Calculated properties

Crystal  Space group  Theory  Remark  Result  measured
orthorhombic CdEuGeS4  No. 40  optB88-vdW  in its own antiferromagnetic order  net magnetic moment μ 0.00 μB/atom  -
tetragonal MgF2  -  vdW-DF2  -  cell volume per atom 11.5 Å³ per atom  volume 10.88 Å³/atom (diffraction)
alpha-SnSe  -  r2SCAN+D3  -  length of lattice vector a 11.527 Å; lattice constant b 4.115 Å; lattice parameter c 4.595 Å  a = 11.48 Å (orthorhombic Pnma, Pnma setting, powder X-ray diffraction, on the paper's own axes)
cubic NdB6  No. 221  optB88-vdW  -  length of lattice vector a 4.133 Å  a = 4.11 Å (CaB6 type (D21))